Computed values

Q: What does GGA-PBEsol give for HgWO₄ (C2/c, No. 15)?
A: The volume per atom is 13.5 A^3/atom.
In the lab, it shows a volume of 13.47 Å³/atom (295 K, diffraction).

Q: What does PBEsol+D3(BJ) give for AlSiCN (P3m1) (-3% biaxial strain in the (11-20) plane)?
A: The E(ε) − E(0) is 27.33 meV per atom and the mean in-plane normal stress in the tension-positive convention is -14.27 GPa.

Task: estimate the GW (G₀W₀@r2SCAN) result for Na₂YBiTe₄ (P2/m, No. 10) (biaxially strained by +2% in the (100) plane).
Answer: calculated energy band gap 1.98 eV

Task: estimate the r²SCAN result for CuBr₃ (R-3m, No. 166).
Answer: volume per atom 26.3 A^3/atom